Simulation summary

Compound & Space group & System & Functional & Remark & Result & measured \\
\hline
TaNbIrPt & Pmmm & 193Ir Mössbauer spectrum & r2SCAN & - & ΔE$_Q$(Ir) -1.11 mm/s; electric field gradient V$_{zz}$ at Ir -7.22 ×10²¹ V/m²; iridium electric field gradient (EFG) asymmetry parameter 0.01 & - \\
orthorhombic MgBaO$_2$ & Cmcm & potassium atom occupying a barium lattice site, in the growth that favours it most & r2SCAN with HSE06 band edges & further charges may be stable & formation energy for E$_F$ in the middle of the band gap -0.53 eV & - \\
orthorhombic Rh$_2$S$_3$ & Pbcn & on the r2SCAN structure & G0W0@r2SCAN, plus r2SCAN's shift by spin-orbit coupling & - & computed band gap 0.8 eV & band gap = 0.8 eV (300 K, thermal activation) \\
monoclinic IrRbHCl$_6$ & Pm & - & r2SCAN+rVV10 & - & magnitude of the Ir spin magnetic moment with spin-orbit coupling 0.28 μ_B & - \\
hexagonal BaAlBO$_3$F$_2$ & P6$_3$/m & electrons & r2SCAN+SOC & - & maximum power factor divided by relaxation time at 600 K with a Seebeck coefficient magnitude of at least 100 μV/K 13 ×10¹⁰ W/(m K² s) & - \\
V6Au2CN & P4/mmm & 197Au Mössbauer spectrum & r2SCAN & - & ΔE$_Q$(Au) 0.31 mm/s; electric field gradient V$_{zz}$ at Au 2.65 ×10²¹ V/m²; gold electric field gradient (EFG) asymmetry parameter 0.83 & - \\
rhombohedral IrLa$_2$Br & R$\bar{3}$m & 193Ir Mössbauer spectrum & r2SCAN+rVV10 & - & ΔE$_Q$(Ir) -2.41 mm/s; electric field gradient V$_{zz}$ at Ir -15.6 ×10²¹ V/m²; iridium electric field gradient (EFG) asymmetry parameter 0.00 & - \\
half-Heusler FeTaSb & - & - & HSE06+SOC & - & 900 K thermoelectric power (TEP) without doping -147 μV/K & - \\